Calculated properties

- Cs2PtCl2Br2 [Pmm2], -2% biaxial strain in the (001) plane: HISS volume 39.0 Å³/atom
- ordered Sc0.5In0.25Al0.25N [P2/m, monoclinic], +1.2% uniaxial strain parallel to [100]: PBEsol on HSE06 bands + SOC electron mobility at 300 K (mean over directions) 140.9 cm²/(V s), electron mobility at 300 K (along the stress) 105.7 cm²/(V s), electron mobility at 300 K (across the stress, on average) 158.4 cm²/(V s), hole mobility at 300 K (mean over directions) 81.82 cm²/(V s), hole mobility at 300 K (along the stress) 61.70 cm²/(V s), hole mobility at 300 K (across the stress, on average) 91.89 cm²/(V s)
- MnCo2Al [Fm-3m]: r²SCAN lattice constant a 5.661 Å, density 7.314 g/cm³, mean distance to the nearest neighbour 2.451 Å, shortest distance from Al to its first shell of neighbours 2.451 Å, longest distance from Al to its first shell of neighbours 2.451 Å; vs experiment: a = 5.754 Å (polycrystal, X-ray diffraction)
- ordered Hf1.5Ti0.5Ge [Fmm2, orthorhombic]: OFR2 formation energy -0.65 eV/atom
- F3O4PPb3 [P1, triclinic]: SevenNet-0 (machine-learned potential) shear modulus (Hill average) 10.92 GPa, Young's modulus (Hill average) 26.88 GPa, Poisson's ratio (Hill average) 0.230, longitudinal speed of sound in a polycrystal 2.308 km/s, transverse speed of sound in a polycrystal 1.366 km/s, elastic Debye temperature 166.1 K
- AuTa [Cmme, orthorhombic]: mBEEF formation energy -0.14 eV/atom
- NaLi2Bi [Immm]: DD-RSH-CAM calculated band gap 0.79 eV
- Cd2Cs2SSe2 [C2/m, monoclinic], -2% (100) biaxial strain: evGW@r²SCAN calculated smallest direct gap 3.024 eV
- AsSSi [P-1, triclinic], -1.2% uniaxial strain parallel to [100]: rev-vdW-DF2 lowest optical phonon at the zone centre (negative if imaginary) 109.3 cm⁻¹
- Al4TaTi3 [C2, monoclinic]: BEEF-vdW volume 16.4 Å³/atom
- KLi3O2 [Pn-3m]: LDA (remark: doubtful: the cell and its end members may not have kept one structure) energy of mixing from Li2O and K2O in the Fm-3m structure 428.3 meV/atom
- CuPt2W [P4/mmm, tetragonal], +1.5% (100) biaxial strain, out-of-plane dimension fixed: r²SCAN+SOC density of states within about 0.2 eV of the Fermi level 0.439 states/eV per atom, mean Fermi velocity 5.442 10⁵ m/s, energy relative to the unstrained cell 10.97 meV/atom, mean in-plane stress, positive in tension 7.777 GPa
- GaO6V3 [R3, rhombohedral]: SOGGA formation energy -2.15 eV/atom
- Au3O6ScY2 [C2/m, monoclinic]: vdW-DF2 (remark: doubtful) mean electron effective mass 0.46 m_e
- Co4MgZr [F-43m, cubic]: r²SCAN+rVV10 formation energy -0.16 eV/atom
- MgTe [F-43m, cubic]: HSE calculated band gap 3.26 eV; vs experiment: band gap = 3.5 eV (quoted in the Experimental column of Table 1)